Ga2Mn2Cu2Se5S (space group P1) was studied in PBEsol+DMFT (remark: not the ground state), where its calculated bandgap energy equals 0.9 eV.
InLa3Ge (space group Fmmm) was studied in HSE03, where its calculated bandgap energy equals 0.0 eV.
a (110)-oriented Bi2InY surface (space group P4/mmm) (thickness t = 5.9 Å) was studied in HSE06, where its calculated bandgap energy equals 0.0 eV.
a (0001)-oriented Ag2Au2Mg3 surface (space group R-3m) (thickness t = 20.1 Å) was studied in r2SCAN, where its calculated bandgap energy equals 0.0 eV.
Measurements on bulk La2Ti2O7 (layered perovskite, P21) find a band gap of 4.05 eV (powder, UV-Vis diffuse reflectance). The (110) surface of La2Ti2O7 (space group C2/m) (11.6 Å film) was studied in HISS, where its calculated bandgap energy equals 6.1 eV.
a (110)-oriented ReSeTe surface (space group F-43m) (thickness t = 9.0 Å) was studied in r2SCAN, where its calculated bandgap energy equals 0.0 eV.
Mg7ZnSeTe7 (space group Pmm2) was studied in r2SCAN+D3(BJ)-ATM, where its calculated bandgap energy equals 2.4 eV.
a (110)-oriented In3PtSc4 surface (space group P4/mmm) (thickness t = 9.1 Å) was studied in HSE06, where its calculated bandgap energy equals 0.0 eV.
Within HSE06, the (11-20) surface of In3GaAsSb3 (space group R3m) (11.2 Å film) is found to have a calculated bandgap energy of 1.0 eV.
Pd6TiY (space group Pmm2) was studied in r2SCAN, where its calculated bandgap energy equals 0.0 eV.
Within GLLB-SC, a two-dimensional structure of Ga2TeS (space group C2/m) (thickness of 2 layers) is found to have a calculated bandgap energy of 1.9 eV.
CdZnMg4O6 (space group Pm) was studied in r2SCAN, where its calculated bandgap energy equals 2.7 eV.
InAuPdY (space group F-43m) was studied in PBEsol, where its calculated bandgap energy equals 0.0 eV.
A sheet of Sb4STe5 (space group C2/m) (2 layers) was studied in N12-SX, where its calculated bandgap energy equals 0.7 eV.
Within HSE06, the (0001) surface of TaPd3 (space group P63/mmc) (11.5 Å film) is found to have a calculated bandgap energy of 0.0 eV.
Measurements on bulk Ba2Ag2CoO2Se2 (I4/mmm) find a band gap of 1.49 eV (optical). Within HSE06, the (100) surface of Ba2Ag2CoO2Se2 (space group I4/mmm) (6.0 Å film) (remark: doubtful) is found to have a calculated bandgap energy of 0.3 eV.
a (001)-oriented MoTi2C3 surface (space group Pnma) (thickness t = 4.6 Å) was studied in HSE06, where its calculated bandgap energy equals 0.0 eV.
a (10-10)-oriented AlMn3Nb2 surface (space group P63/mmc) (thickness t = 12.5 Å) was studied in HSE06, where its calculated bandgap energy equals 0.0 eV.
a (010)-oriented GaZnCuSe3 surface (space group Cm) (thickness t = 4.0 Å) was studied in HSE06, where its calculated bandgap energy equals 2.6 eV.
W2S3Se (space group P2/m) was studied in GFN1-xTB (tight binding) (remark: doubtful: it relaxed to a cell whose proportions differ from the given one's by over 8%), where its calculated bandgap energy equals 1.6 eV.
Within HSE06+D3, a two-dimensional structure of SiAsS (space group P-1) (thickness of 4 layers) (remark: doubtful: the cell may not be fully relaxed) is found to have a calculated bandgap energy of 2.0 eV.
In2Al6As6BiSb (space group Cm) was studied in HSE06, where its calculated bandgap energy equals 0.8 eV.
Within HSE06, a (010)-oriented TiCs2F4Cl2 surface (space group C2/m) (thickness t = 3.4 Å) is found to have a calculated bandgap energy of 4.9 eV.
A (101) film of W2Cr (about 12 Å thick ({310} on the underlying cubic axes)) was studied in optB88-vdW, where its calculated bandgap energy equals 0.0 eV.